First-principles data

Au3 Li1 O2 in #166; GGA-PBEsol (remark: without LO-TO splitting); highest optical phonon frequency at Γ: 729 cm-1
C1 Nb2 Si1 in #123; PET-OMAD-S (machine-learned potential) (remark: without LO-TO splitting); highest optical phonon frequency at Γ: 499 cm-1
ordered Ge0.125Si0.875 in #25, at a pressure of 4 GPa; Tersoff (force field) (remark: without LO-TO splitting); highest optical phonon frequency at Γ: 559 cm-1
wurtzite InAs in P63mc, -2.4% biaxial strain in the (11-20) plane; DFT-LDA (remark: without LO-TO splitting); highest optical phonon frequency at Γ: 224 cm-1; vs measured: InAs (P63mc): highest zone-centre phonon = 217.2 cm⁻¹ (nanostructure, 78 K, Raman scattering)
C3 Nb2 Ta1 in #65; MACE-MPA-0 (machine-learned potential) (remark: without LO-TO splitting); highest optical phonon frequency at Γ: 604 cm-1
Janus SnSSe, (0001) in-plane biaxial strain of -0.75%; PET-MAD-S 1.6+D3(BJ) (machine-learned potential) (remark: without LO-TO splitting); highest optical phonon frequency at Γ: 328 cm-1
Cu1 Ga1 O1 S1 in #156; GGA-PBEsol (remark: without LO-TO splitting); highest optical phonon frequency at Γ: 362 cm-1
ZnPbSeTe in P3m1; GGA-PBE (remark: without LO-TO splitting); highest optical phonon frequency at Γ: 188 cm-1
caesium auride in #221, in the unit cell of RbAu; PET-OMat-S (machine-learned potential) (remark: without LO-TO splitting); highest optical phonon frequency at Γ: 63 cm-1
zinc-blende indium(III) phosphide, uniaxial strain ∥ [110]: -2.25%, transverse dimensions constant; optB88-vdW (remark: without LO-TO splitting); highest optical phonon frequency at Γ: 296 cm-1; vs measured: unstrained InP (zinc blende (B3), F-43m): highest zone-centre phonon = 306.9 cm⁻¹ (confocal micro-Raman)
galena (lead sulphide) in #225; GGA-PBEsol (remark: without LO-TO splitting); highest optical phonon frequency at Γ: 70 cm-1; vs measured: highest zone-centre phonon = 65.04 cm⁻¹ (300 K, zone-centre TO phonon)
Hf1 Nb1 O6 Sr2 in #87; SevenNet-l3i5 (machine-learned potential) (remark: without LO-TO splitting); highest optical phonon frequency at Γ: 772 cm-1
Mo1 N3 Nb1 Ti1 in #44; PET-OMat-S (machine-learned potential) (remark: without LO-TO splitting); highest optical phonon frequency at Γ: 602 cm-1
ordered Sn0.1Ge0.9 in #44; PET-OMAD-S (machine-learned potential) (remark: without LO-TO splitting); highest optical phonon frequency at Γ: 276 cm-1
ordered ZnTe0.5S0.5 in #115; GGA-PBE (remark: without LO-TO splitting); highest optical phonon frequency at Γ: 250 cm-1
O3 Sc4 Te3 in #10; SevenNet-0 (machine-learned potential) (remark: doubtful: it relaxed to a cell whose proportions differ from the given one's by over 8%; without LO-TO splitting); highest optical phonon frequency at Γ: 400 cm-1